Benchmark for ramsdellite TiO2

Density. Calculations give 3.87 g/cm³ with r2SCAN+U, 3.84 g/cm³ with revTPSS, 3.93 g/cm³ with r2SCANh, 3.9 g/cm³ with r2SCAN, 3.761 g/cm³ with PBE, 3.78 g/cm³ with B3LYP, 3.89 g/cm³ with HSE06 and 3.98 g/cm³ with r2SCAN+rVV10. In the lab it is 3.87 g/cm³ (TiO2-R (ramsdellite)).

Bulk modulus. Calculations give 90 GPa with r2SCAN+U, 106 GPa with HSE06, 89 GPa with r2SCAN and 91 GPa with r2SCAN+rVV10. Measurements give 309 GPa (quasi-hydrostatic compression in a laser-heated diamond anvil cell).

Volume. Calculations give 11.36 Å³/atom with rigid-ion Morse (force field), 11.36 Å³/atom with HSE06, 11.33 Å³/atom with r2SCAN, 11.78 Å³/atom with PET-OMat-S (machine-learned potential), 11.24 Å³/atom with SCAN+rVV10, 11.22 Å³/atom with HISS, 11.18 Å³/atom with vdW-DF-cx, 11.29 Å³/atom with PBEsol, 10.68 Å³/atom with LDA, 11.24 Å³/atom with r2SCANh, 11.75 Å³/atom with PBE, 11.8 Å³/atom with SevenNet-0 (machine-learned potential), 11.42 Å³/atom with r2SCAN+U and 11.24 Å³/atom with MACE-MPA-0+D3(BJ) (machine-learned potential). Measurements give 11.43 Å³/atom (diffraction).